At the HSE06@PBE level, HfGe$_{4}$SiN$_{8}$ (R3m, rhombohedral) (+1.6% biaxial strain in the (10-10) plane) shows a calculated smallest direct gap of 2.836 eV.
According to GGA-PBE, D023 zirconium trialuminide has a density of states within about 0.2 eV of the Fermi level of 0.271 states/eV per atom.
At the PET-OMat-S (machine-learned potential) level, Li$_{3}$VNi$_{3}$O$_{8}$ (R$\bar{3}$m, rhombohedral) shows a volume of 9.6 Å³ per atom.
At the PBE+U level, BaFe2GeO6 (Cc) shows a largest spin moment on one atom of 4.260 μB.
According to GGA-PBE, MnCo$_{3}$ (P4/mmm, tetragonal) has an energy of formation of 0.08 eV per atom.
As measured, Ga (Cmce) has a highest zone-centre phonon of 246 cm⁻¹ (Raman scattering). According to r2SCAN meta-GGA, Ga (gallium) (Cmce, orthorhombic) (remark: without LO-TO splitting) has a top optical phonon of 245 cm⁻¹.
At the GFN1-xTB (tight binding) level, Ge$_{3}$Si (C2/m, monoclinic) (+1.6% biaxial strain in the (100) plane, other dimensions held) (remark: doubtful: the gap is so narrow that the bands may be crossed or inverted) shows a calculated smallest direct gap of 0.232 eV.
According to vdW-DF2, WVO4 (Cmmm) (spins alternating (001) planes) has a volume of 11.4 Å³ per atom.
At the r2SCAN meta-GGA level, SnSi2CGe2 (P3m1) (at 2 GPa) shows a calculated band gap of 0.00 eV.
At the GGA-PBE level, InAlO$_{3}$ (R3c, rhombohedral) shows a shear modulus (Hill average) of 94.38 GPa, a Young's modulus (Hill average) of 238.4 GPa, an elastic constant C11 of 351.5 GPa, an elastic constant C12 of 142.9 GPa and an elastic constant C13 of 81.37 GPa.
At the MACE-MPA-0 (machine-learned potential) level, Sr$_{2}$PbHf$_{3}$O$_{9}$ (P4/mmm, tetragonal) shows a lowest optical phonon at the zone centre (negative if imaginary) of -84.68 cm⁻¹.
At the DFT-LDA level, Sr2ZnN2 (I4/mmm) (+2% biaxial strain in the (100) plane, other dimensions held) (remark: doubtful) shows a hole mass (harmonic mean over directions) of 0.693 m_e.